DFT results

- C14H6Br2S4 [P21/c]: r2SCAN+rVV10 mean Bader charge (C) -0.12 e, mean Bader charge (H) 0.08 e, mean Bader charge (S) 0.30 e, mean Bader charge (Br) -0.04 e
- Ba2MgS3 [Pnma]: r2SCAN+rVV10 distance to the next valence band 0.01 eV
- Zn2Mn(AsO4)2 [P-1]: HSE calculated band gap 3.07 eV
- BaMn2Sb2 [I4/mmm]: GW (G0W0 from r2SCAN) calculated band gap 0.57 eV [experiment: band gap = 0.41 eV (tetragonal ThCr2Si2-type, four-probe electrical resistivity)]
- ZrCu3Ge2 [C2/m]: r²SCAN electrons per atom (filled shells, Zr 4d) 3.2, band centre from the Fermi level (filled shells, Zr 4d) -2.49 eV, electrons per atom (filled shells, Cu 3d) 9.7, band centre from the Fermi level (filled shells, Cu 3d) -3.59 eV, electrons per atom (filled shells, Ge 4s) 1.4, band centre from the Fermi level (filled shells, Ge 4s) -9.67 eV
- KNaPbS2 [C2/m]: r2SCAN+rVV10 shifted to the HSE06 gap refractive index at 589 nm (at 41° from a) 2.24, refractive index at 589 nm (along b) 2.38, refractive index at 589 nm (at 40° from c) 2.44
- FeNi5Pd6 [P2/m]: r²SCAN magnetisation 0.72 T, spin polarisation at Fermi level -71 %
- Tl2MnBr2Cl2 [C2/m]: r2SCAN+U+rVV10 field gradient Vzz (Tl) -6.02 ×10²¹ V/m², field gradient's asymmetry (Tl) 0.62, field gradient Vzz (Mn) -3.87 ×10²¹ V/m², field gradient's asymmetry (Mn) 0.36, quadrupole coupling size (Mn) 30.9 MHz, highest NQR line (Mn) 9.05 MHz
- Sr3TeO6 [R-3]: r²SCAN energy above hull 20 meV/atom, cohesive energy 5.01 eV/atom, density 5.39 g/cm³, formation energy with spin-orbit coupling -2.531 eV/atom
- Cu2In3Ga9 [Immm]: r²SCAN resistivity times mean free path along worst axis 13.3 ×10⁻¹⁶ Ω m²
- Pb3AlF9·H2O [P-1]: r²SCAN energy above hull 0.0 meV/atom, cohesive energy 4.34 eV/atom, density 6.73 g/cm³, formation energy with spin-orbit coupling -2.549 eV/atom
- Pd6Zn5Sb [Cmmm]: r²SCAN absorption of a small sphere in water (400 to 700 nm) 25 μm²/μm³, absorption of a small sphere in water (700 to 1350 nm) 4.7 μm²/μm³
- ZrInAl [I41/amd]: r²SCAN mean Bader charge (Zr) 1.00 e, mean Bader charge (In) -0.76 e, mean Bader charge (Al) -0.24 e
- C7H15N3O6 [P1]: r2SCAN+rVV10 formation energy -0.58 eV per atom
- HfZr2Pd9 [P4/mmm]: r²SCAN elastic constant (C11) 273 GPa, elastic constant (C12) 150 GPa, elastic constant (C13) 148 GPa, elastic constant (C33) 273 GPa, elastic constant (C44) 98.3 GPa, elastic constant (C66) 98.8 GPa
- Sr2HgO2Br2 [C2/m]: r²SCAN electron mass (at 9° from a) 0.44 m_e, electron mass (at 9° from the normal to the ab plane) 0.54 m_e, electron mass (along b) 0.59 m_e
- MnS2O6F2 [P-3]: HSE calculated band gap 6.39 eV
- La2Co2Sn [C2/c]: HSE calculated band gap 0.00 eV
- In2MoO4(TeO3)2 [P21/c]: r2SCAN+rVV10 hole mass (along b) 7.9 m_e, hole mass (at 15° from c) 11 m_e, hole mass (at 15° from the normal to the bc plane) 28 m_e
- Mn2PuS4 [Cmcm]: HSE calculated band gap 0.00 eV
- BaMgH3F [Cmcm]: r²SCAN electrons per atom (filled shells, Ba 5p) 6.0, band centre from the valence band top (filled shells, Ba 5p) -12.46 eV, electrons per atom (filled shells, H 1s) 1.6, band centre from the valence band top (filled shells, H 1s) -2.38 eV, electrons per atom (filled shells, F 2p) 5.8, band centre from the valence band top (filled shells, F 2p) -5.65 eV
- LiMnAs2O7 [P1]: r2SCAN+U energy above hull 14 meV/atom, density 4.21 g/cm³
- Sr2PtZn3Al4 [P-4m2]: r²SCAN electrons per atom (filled shells, Pt 5d) 9.2, band centre from the Fermi level (filled shells, Pt 5d) -3.59 eV, electrons per atom (filled shells, Zn 3d) 9.9, band centre from the Fermi level (filled shells, Zn 3d) -7.56 eV, electrons per atom (filled shells, Al 3p) 2.8, band centre from the Fermi level (filled shells, Al 3p) -2.62 eV
- URhGe2 [Immm]: r²SCAN mean Bader basin volume (U) 21.3 Å³, mean Bader basin volume (Rh) 18.9 Å³, mean Bader basin volume (Ge) 18.3 Å³